SbAlAs2 (P3m1) by MACE-MPA-0 (machine-learned potential) (remark: without LO-TO splitting) → ω_max(Γ) 352 cm⁻¹
Si2H7NS (Cc), (001) in-plane biaxial strain of +1.5% by rVV10 → average volume per atom 12.5 Å^3/atom
Ba2SbVN4 (P4mm) by PET-MAD-S 1.6 (machine-learned potential) → K0 104 GPa
RhCu6Pt (P-6m2) by DFT-r2SCAN → average volume per atom 12.3 Å^3/atom
Mn2In3 (P4/m) by DFT-PBEsol (remark: not the ground state) → elastic constant C13 52.80 GPa, elastic constant C33 100.2 GPa, elastic constant C44 41.66 GPa, largest on-site spin moment 3.196 Bohr magnetons, ν_VRH 0.302, longitudinal sound speed in the polycrystalline material 3.707 km/s
gray As (R-3m), (0001) in-plane biaxial strain of -2.4% by rev-vdW-DF2 → average volume per atom 21.8 Å^3/atom; vs observed: unstrained As (R-3m): volume 21.33 Å³/atom (78 K, diffraction)
Mn2GeSe4 (I-42m) by DFT-r2SCAN (remark: doubtful: it relaxed to a cell whose proportions differ from the given one's by over 8%; without LO-TO splitting) → ω_max(Γ) 272 cm⁻¹
LiHfRhGe (F-43m) by DFT-PBEsol → average volume per atom 14.6 Å^3/atom
Ru7Co (P-6m2) by MACE-MPA-0 (machine-learned potential) → K0 322 GPa
3R-CuFeO2 by DFT-r2SCAN → lattice parameter a 3.018 angstrom, unit-cell parameter c 17.24 angstrom, volumetric mass density 5.543 g cm⁻³, mean nearest-neighbor separation 1.878 angstrom; vs observed: a = 3.034, c = 17.169 Å (powder, X-ray diffraction), density 5.503 g/cm³ (delafossite, calculated from lattice constants, X-ray cell)
Pd2In3 (P63/mmc) by PET-OMat-S (machine-learned potential) → ΔEf -0.37 eV per atom; vs observed: Pd2In3 (P-3m1): formation enthalpy -276.2 kJ/mol (powder, 320 K, liquid-tin solution calorimetry)
BiTeF (P6_3mc) by DFT (LDA) → mh* (harmonic average over directions) 0.364 m_0, modulus of rigidity (Hill average) 8.94 GPa, Hill-averaged Young's modulus 24.87 GPa, elastic constant C11 78.06 GPa, elastic constant C12 30.43 GPa
Sc2In2Al3N7 (Cm) by DFT-r2SCAN → average volume per atom 10.6 Å^3/atom
Ba2SrLu4O9 (R32), at 20 GPa by DFT-r2SCAN → average volume per atom 14.1 Å^3/atom
H4MnNBr3 (P6_3) by DFT-PBEsol (remark: not the ground state; doubtful) → mh* (harmonic average over directions) 1.932 m_0
B4NP2As (P3m1) by DFT-r2SCAN (remark: doubtful: the gap is so narrow that the bands may be inverted) → mh* (harmonic average over directions) 0.318 m_0
Mn7CuO8 (P4/mmm) by MACE-MPA-0 (machine-learned potential) (remark: not the ground state; without LO-TO splitting) → ω_max(Γ) 360 cm⁻¹
LaRhPdSbAs (P4/nmm), (001) in-plane biaxial strain of -1.5% by DFT-r2SCAN → relative change in the (001) interplanar spacing 1.544 %
HfVMo2N4 (P3m1), +1% (0001) biaxial strain, out-of-plane dimension fixed by r2SCAN-L (remark: doubtful: the average over energy may be far from the value at the Fermi level itself, and can even change the other way) → electronic DOS in a window of about ±0.2 eV centered on the Fermi energy 0.478 states/eV per atom
Y4Li2InGa (R-3m) by DFT (LDA) → electronic DOS in a window of about ±0.2 eV centered on the Fermi energy 0.814 states/eV per atom
Y5O (R-3m) by r2SCAN+D3(BJ)-ATM → electronic DOS in a window of about ±0.2 eV centered on the Fermi energy 0.870 states/eV per atom
La6GeTe3S2 (C2/m) by DFT-r2SCAN → lattice parameter a 7.571 angstrom, lattice constant b 13.11 angstrom, unit-cell parameter c 7.854 angstrom, volumetric mass density 6.087 g cm⁻³, mean nearest-neighbor separation 3.066 angstrom, interaxial angle β in the conventional cell 108.7 deg
TiTaIrNi5 (Pmm2), -1.5% (010) biaxial strain, out-of-plane dimension fixed by DFT (LDA) (remark: doubtful: the average over energy may be far from the value at the Fermi level itself, and can even change the other way) → electronic DOS in a window of about ±0.2 eV centered on the Fermi energy 0.365 states/eV per atom
Mg4CdHgSn2Se8 (Pm) by PET-MAD-S 1.6 (machine-learned potential) → lowest optical-branch frequency at the BZ center (negative for an imaginary mode) 15.99 cm⁻¹
Ba2AgIn2O6 (C2/m) by SevenNet-l3i5 (machine-learned potential) → ΔEf -1.62 eV per atom
CS2 (P4_2/mnm), (001) in-plane biaxial strain of +0.75% by rVV10 (remark: without LO-TO splitting) → ω_max(Γ) 1479 cm⁻¹; vs observed: unstrained CS2 (Cmce): highest zone-centre phonon 1530 cm⁻¹ (ATR infrared)
CaFeOTe (P2_1/m), (001) in-plane biaxial strain of +2% by DFT-r2SCAN → largest on-site spin moment 3.420 Bohr magnetons, E(ε) − E(0) 5.853 meV atom⁻¹, average of the two in-plane principal stresses (tension taken as positive) 2.291 GPa
Ru2RhNi2Ti5 (R-3m) by r2SCAN-L → electronic DOS in a window of about ±0.2 eV centered on the Fermi energy 0.936 states/eV per atom
TaNb2MoC4 (P-1), ordered, space group P-1 by v2-sregTM → computed bandgap 0.00 eV
B20 CoSi (P2_13) by MACE-MPA-0 (machine-learned potential) → ΔEf -0.61 eV per atom; vs observed: formation enthalpy -100 kJ/mol, or -0.52 eV/atom (298 K)
Zr2NbReS8 (Imm2), [001] axis strained uniaxially by +0.75% by rVV10 → average volume per atom 20.9 Å^3/atom
CsRb3P2Br10 (Pmm2) by HLE16 → computed smallest direct gap 2.984 eV